| Formula | Space group | Theory | Remark | Volume [Å³ per atom] | lab value |
|---|---|---|---|---|---|
| Mn₂Ti₃Hf | P4/mmm, tetragonal | BEEF-vdW | - | 15.4 | - |
| AgYSe₂ | P2₁2₁2₁, orthorhombic | PET-OMat-S (machine-learned potential) | - | 25.1 | - |
| Ag₃Br₅ | C2/m, monoclinic | GFN1-xTB (tight binding) | - | 28.2 | - |
| ZnCd₄Se₂S₃ | P1, triclinic | DFT-r2SCAN | - | 25.4 | - |
| Cs2In3 | I4/mmm | DFT-PBEsol | - | 39.1 | Cs2In3 (I-4m2): volume = 39.42 Å³/atom (diffraction) |
| VNb₃B₄ | Pc, monoclinic | DFT-r2SCAN | - | 10.9 | - |
| FeMoCr | Cmmm, orthorhombic | DFT-PBEsol | - | 12.5 | - |
| SnGeIn₄Te₈ | P2/m, monoclinic | rev-vdW-DF2 | - | 30.9 | - |
| Fe₂USi₂ | I4/mmm, tetragonal | DFT-r2SCAN | doubtful | 14.5 | - |
| Ge2Si7C | Cm | DFT-PBEsol | - | 18.7 | - |
| Al2SeSTe | Cc | DFT-HSE06 | - | 27.2 | - |
| PdYGe₂ | P2₁/m, monoclinic | r2SCAN+D3(BJ)-ATM | - | 19.2 | - |
| Co₃Mo₄ | P6/mmm, hexagonal | PET-OMat-S (machine-learned potential) | - | 13.3 | - |
| Sn₂SSe₂Te | Imm2, orthorhombic | MACE-MPA-0 (machine-learned potential) | - | 28.5 | - |
| zinc tantalate | P4₂/mnm, tetragonal | DFT-PBEsol | - | 11.4 | ZnTa2O6 (Pbcn): volume = 11.32 Å³/atom (diffraction) |
| Ga₃AgTi₄ | P4/mmm, tetragonal | DFT-r2SCAN | - | 15.8 | - |
| Ag₂Pd₅Mo | I4/mmm, tetragonal | EAM (force field) | - | 15.7 | - |
| Mo₅NbTa₄ | P4/mmm, tetragonal | SevenNet-0 (machine-learned potential) | - | 16.9 | - |
| BiTe2Cl4 | P-1 | rev-vdW-DF2 | - | 32.1 | - |
| Au₄SiO₄ | P4₂/n, tetragonal | DFT-PBEsol | - | 14.8 | - |
| Ta2NiGe | P21/m | PET-OMat-S (machine-learned potential) | - | 15.5 | - |
| BaZrO3 | I4/mcm | DFT-r2SCAN | - | 14.9 | BaZrO3 (Pm-3m): volume = 14.73 Å³/atom (diffraction) |
| Sc₆As₄TeS | C2/m, monoclinic | HSE12s | - | 20.7 | - |
| In2Sn2O7 | C2/m | DFT-r2SCAN | - | 14.9 | - |
| Cu₄FeSeS₃ | Cm, monoclinic | DFT-r2SCAN | - | 17.2 | - |
| La3PdZn | C2/m | SevenNet-l3i5 (machine-learned potential) | - | 27.6 | - |
| PtTl₂Br₄ | P4/mmm, tetragonal | DFT-HSE06 | - | 36.2 | - |
| Bi₃As₅Se₁₂ | Pm, monoclinic | PET-OMAD-S (machine-learned potential) | - | 25.8 | - |
| LiFeHfTiO6 | R3 | MACE-MPA-0 (machine-learned potential) | - | 11.0 | - |
| AgAu₅Sb | P4/mmm, tetragonal | DFT-r2SCAN | - | 19.7 | - |
| Ti₂PbSnO₆ | I4mm, tetragonal | WC | - | 13.0 | - |
| Al₃Ni₂CoZr₂Hf | Amm2, orthorhombic | SevenNet-0 (machine-learned potential) | doubtful: it relaxed to a cell whose proportions differ from the given one's by over 8% | 15.9 | - |